tetragonal BrClCuO2Sr2 (space group I4mm, no. 107), substitutional La impurity at the Sr site (site 1 of 2), sublattice concentration 1/10
functional: HSE06 hybrid DFT
substitution energy E_sub: -2.0 eV

C14 Laves phase Ag2K, substitutional Rb impurity at the K site, sublattice concentration 1/12
functional: r2SCAN meta-GGA
substitution energy E_sub: 0.2 eV

orthorhombic ordered InP0.5As0.5(100) slab (space group Pmn2_1, no. 31), d_slab = 10.6 Å
functional: MS1
remark: doubtful: it includes the strain energy of another functional's geometry
surface energy: 0.6 J/m²

Cs2PbSbH (space group P21/m)
functional: HSE06 hybrid DFT
calculated minimum vertical band gap: 0.719 eV

orthorhombic Ag2Cd4GaInSe8 (space group Amm2, no. 38)
functional: PET-OMat-S (machine-learned potential)
polycrystalline shear wave velocity: 1.698 km/s
Debye characteristic temperature from elastic data: 185.6 K

tetragonal GeO6Ti2(001) slab (space group P4_2/mnm, no. 136), d_slab = 8.8 Å
functional: SevenNet-0+D3(BJ) (machine-learned potential)
surface energy: 1.8 J/m²

monoclinic Ge3Si2Sn (space group P2_1, no. 4), neutral Sn-on-Si antisite defect (site 2 of 2), 24 atoms per supercell, pure elements as reference
functional: PET-OMat-S (machine-learned potential)
energy of formation: 0.2 eV

tetragonal CdSb2Sn(110) slab (space group I-42d, no. 122), d_slab = 9.2 Å
functional: SCAN+rVV10
electron affinity: 4.5 eV

monoclinic Ge5S2Se2Te(010) slab (space group Cm, no. 8), d_slab = 7.8 Å
functional: HSE06 hybrid DFT
calculated energy gap: 1.3 eV

Ca2MnPd9 (space group P4/mmm), neutral H interstitial, 24-atom cell, from the pure elements
functional: GGA-PBEsol
energy of formation: -0.7 eV

orthorhombic Pd4Sn (space group Fdd2, no. 43), neutral Pd-site vacancy (13-fold site), supercell of 30 atoms, under palladium-rich conditions
functional: PET-MAD-S 1.6 (machine-learned potential)
energy of formation: 1.0 eV

YIrSn (space group Pnma)
functional: GGA-PBEsol
mean density of states in a window of roughly ±0.4 eV centred on E_F: 0.534 states/eV per atom

BaB6 (space group Pm-3m), (311) surface, 6.4 Å film
functional: HSE12s
remark: doubtful: it includes the strain energy of another functional's geometry
surface energy: 2.5 J/m²

rhombohedral CrV4 (space group R-3m, no. 166), neutral Cr-site vacancy, supercell of 35 atoms, under vanadium-rich conditions
functional: GGA-PBEsol
energy of formation: 2.7 eV

MgAgAs-type AuErSn(110) slab, d_slab = 4.7 Å
functional: v2-sregTM
magnetic moment: 0.9 μ_B/atom

Zn2ZrGe2 (space group Cmcm), (001) surface, 9.5 Å film
functional: SG4
E_vac − E_F: 4.3 eV

trigonal Ba2CaFe2O9Ru (space group P-3m1, no. 164)
functional: SevenNet-0 (machine-learned potential)
elastic stiffness c44: 28.54 GPa
highest phonon frequency at q = 0 for the cell used in the calculation: 626.0 cm^-1
VRH Poisson's ratio: 0.350
polycrystalline longitudinal elastic wave velocity v_l: 5.532 km/s
polycrystalline shear wave velocity: 2.659 km/s
Debye characteristic temperature from elastic data: 378.5 K

tetragonal CoLi6O4 (space group P4_2/nmc, no. 137), substitutional Na impurity at the Li site (site 2 of 2), sublattice concentration 1/24
functional: HSE06 hybrid DFT
calculated width of the largest electronic gap close to E_F: 3.912 eV
calculated energy gap between occupied and unoccupied states: 3.912 eV
total magnetic moment per cell: 12 Bohr magnetons
maximum site-projected spin moment: 2.563 Bohr magnetons

tetragonal zirconium germanate (ZrGeO4) (space group I4_1/amd, no. 141)
functional: HSE06 hybrid DFT
a: 6.701 Å
cell parameter along the c axis: 6.257 Å
experimental value: a = 6.694, c = 6.265 Å (powder, X-ray diffraction)

trigonal Cs2H6MnNa (space group P-3m1, no. 164), neutral Na-site vacancy, 60 atoms per supercell
functional: r2SCAN+rVV10
total magnetic moment per cell: 13 Bohr magnetons
maximum site-projected spin moment: 2.177 Bohr magnetons

tetragonal P3Y2Zr(100) slab (space group I4/mmm, no. 139), d_slab = 9.7 Å
functional: HSE06 hybrid DFT
calculated energy gap: 0.0 eV

tetragonal AlIn5Sb6 (space group P-4m2, no. 115), substitutional As impurity at the Sb site (site 2 of 3), sublattice concentration 1/24
functional: B3PW91
calculated width of the largest electronic gap close to E_F: 0.639 eV
calculated energy gap between occupied and unoccupied states: 0.639 eV

monoclinic PdPtSe4 (space group P2_1/c, no. 14)
functional: r2SCAN meta-GGA
atomic volume: 20 A^3/atom

monoclinic Te4Tl4Zr(110) slab (space group C2/m, no. 12), d_slab = 8.1 Å
functional: HISS+SOC
ionization potential: 5.0 eV

ScHf3Zr2 (space group P-62m), neutral Zr vacancy, 48-atom cell, from the pure elements
functional: SevenNet-0 (machine-learned potential)
energy of formation: 1.6 eV

orthorhombic CoCu2Sc3(010) slab (space group Cmmm, no. 65), d_slab = 6.7 Å
functional: GGA-PBEsol
remark: doubtful
maximum site-projected spin moment: 0.257 Bohr magnetons

baddeleyite-type titanium dioxide (space group P2_1/c, no. 14), substitutional W impurity at the Ti site, sublattice concentration 1/8
functional: WC
total magnetic moment per cell: 1.905 Bohr magnetons
maximum site-projected spin moment: 0.605 Bohr magnetons

sillimanite (Al2O5Si), substitutional As impurity at the O site (next to 1 Si), sublattice concentration 1/20
functional: optB88-vdW
total magnetic moment per cell: 1 Bohr magnetons
maximum site-projected spin moment: 0.584 Bohr magnetons

tetragonal ordered YTe0.5Se0.5(110) slab (space group P4mm, no. 99), d_slab = 8.7 Å
functional: HSE06 hybrid DFT
mean density of states in a window of roughly ±0.2 eV centred on E_F: 0.346 states/eV per atom

trigonal MgO3Zn2(11-20) slab (space group P-3m1, no. 164), d_slab = 9.0 Å
functional: optB88-vdW
ionization potential: 5.0 eV

hexagonal Au3Cu2Zr3(10-10) slab (space group P-62m, no. 189), d_slab = 11.9 Å
functional: GGA-PBEsol
surface energy: 1.8 J/m²

monoclinic Mg2MnSe3 (space group Cm, no. 8), neutral Se-site vacancy (next to 2 Mg and 2 Mn), 30 atoms per supercell
functional: rMS-RPBEl
remark: not the ground state
total magnetic moment per cell: 25 Bohr magnetons
maximum site-projected spin moment: 4.474 Bohr magnetons